Calculated properties

- tetragonal intermetallic Fe6Co6PtNi [P4mm, No. 99], uniaxial strain ∥ [100]: +1.5%: MACE-MPA-0 (machine-learned potential) atomic volume 12.0 Å^3/atom
- MgCd3Zn3O7 [Cm], +0.8% uniaxial strain along [001]: MACE-MPA-0 (machine-learned potential) atomic volume 14.2 Å^3/atom
- Ta2Nb2WGe5 [R-3m]: DFT (PBE) atomic volume 18.0 Å^3/atom
- trigonal Pb3SSe2 [P-3m1, No. 164]: CHGNet 0.3.0 (machine-learned potential) atomic volume 29.1 Å^3/atom
- Pb2ZrNbO6 [P4/mmm]: SevenNet-l3i5 (machine-learned potential) atomic volume 14.5 Å^3/atom
- WC-type niobium mononitride [P-6m2, No. 187]: rev-vdW-DF2 atomic volume 11.0 Å^3/atom; vs observed: volume 10.44 Å³/atom (diffraction)
- Sc2PbSnO6 [P4/mmm]: DFT (PBEsol) atomic volume 14.0 Å^3/atom
- Si3C2Ge [Cm], -0.75% biaxial strain in the (001) plane: r2SCAN meta-GGA atomic volume 13.1 Å^3/atom
- monoclinic SnCO4 [Cc, No. 9], biaxially strained by +2% in the (001) plane: PET-MAD-S 1.6+D3(BJ) (machine-learned potential) atomic volume 12.1 Å^3/atom
- orthorhombic WMoP2I2 [Pmc21, No. 26], biaxially strained by -4.5% in the (010) plane: rev-vdW-DF2 atomic volume 20.7 Å^3/atom
- trigonal tellurium [P3121, No. 152]: DFT-LDA atomic volume 31.3 Å^3/atom; vs observed: volume 33.77 Å³/atom (diffraction)
- trigonal Cu2GaAlO4 (copper gallium aluminum oxide) [P-3m1, No. 164], biaxially strained by +2.4% in the (10-10) plane: LDA+U atomic volume 10.5 Å^3/atom